First-principles data

According to r²SCAN, the cobalt beryllium boride CoBeB (Pna21) has a volume of 7.7 A^3/atom. According to r²SCAN, Tb3Ni2Sb2As (R3m) has a volume of 22.0 A^3/atom. At the r²SCAN level, the barium palladium fluoride Ba2PdF6 (Cmce) shows a volume of 18.2 A^3/atom. Experimentally, it has a volume of 18.02 Å³/atom (diffraction). According to HSEsol, YBS3 (Pna21) has a volume of 18.5 A^3/atom. According to r²SCAN+U, the potassium uranium tungsten oxide KUWO6 (P4/nmm) has a volume of 15.1 A^3/atom. According to r²SCAN, the rubidium titanium selenide RbTiSe2 (R-3m) has a volume of 25.4 A^3/atom. At the r²SCAN+rVV10 level, the strontium bismuth copper sulfide SrBiCuS3 (Cmcm) shows a volume of 22.3 A^3/atom. At the r²SCAN level, CuSb2As2I (P-1) shows a volume of 30.0 A^3/atom. According to r²SCAN, the lithium copper iodide Li3CuI4 (P-43m) has a volume of 31.3 A^3/atom. According to r²SCAN, the molybdenum nitride MoN (P-6m2) (nonmagnetic calculation) has a volume of 10.0 A^3/atom. Experimentally, MoN (P63mc) has a volume of 10.01 Å³/atom (diffraction). At the r²SCAN level, Ni2Cu3Zn2 (R-3m) shows a volume of 11.6 A^3/atom. At the r²SCAN+U+rVV10 level, CaCrTeO6 (C2) shows a volume of 12.4 A^3/atom. At the r²SCAN level, intermetallic MoPtAl6 (P4/nmm) shows a volume of 19.4 A^3/atom. At the r²SCAN+U level, Fe2SiO4F (P-1) shows a volume of 11.8 A^3/atom. According to r²SCAN, intermetallic Lu4NbTl3 (I4/mcm) has a volume of 24.4 A^3/atom. At the r²SCAN level, the barium gallium tantalum oxide Ba2GaTaO6 (Cmcm) shows a volume of 13.2 A^3/atom. According to r²SCAN, AgAuF5 (Imma) has a volume of 18.8 A^3/atom. According to PBEsol, the vanadium arsenide V7As (Im-3m) has a volume of 12.9 A^3/atom. According to PBE0, the lithium palladium oxide Li4Pd5O12 (C2/c) has a volume of 10.7 A^3/atom. According to r²SCAN+U, the manganese niobium tungsten oxide MnNbWO6 (P42nm) has a volume of 11.7 A^3/atom. According to r²SCAN+rVV10, Rb3K11Br14 (Imm2) has a volume of 38.8 A^3/atom. At the r²SCAN+rVV10 level, Li2Al2SeS3 (Pc) shows a volume of 20.4 A^3/atom. According to r²SCAN+rVV10, Li3Sc3Te2O12 (P1) has a volume of 11.4 A^3/atom. According to HSE06+D3, Nb4O5I8 (C2) has a volume of 25.9 A^3/atom. At the r²SCAN+rVV10 level, TlCaIBr2 (Pnma) shows a volume of 34.8 A^3/atom. According to r²SCAN+U, Li2NiIO6 (R3) has a volume of 10.3 A^3/atom. At the PBE level, intermetallic Rh3Sn (I4/mmm) shows a volume of 15.5 A^3/atom. At the r²SCAN+rVV10 level, ZrI2Cl (Pmmn) shows a volume of 35.0 A^3/atom. According to PBE, Pb5O2F6 (Cm) has a volume of 24.0 A^3/atom. At the PBE level, the copper niobium sulfide CuNb2S4 (Pmc21) shows a volume of 18.6 A^3/atom. According to r²SCAN+rVV10, La2GdO4Cl (P4/mmm) has a volume of 18.2 A^3/atom. According to HSE06, TiO2 (P6222) has a volume of 19.5 A^3/atom. When TiO2 (P42/mnm) is measured, the volume is 10.39 Å³/atom (300 K, diffraction).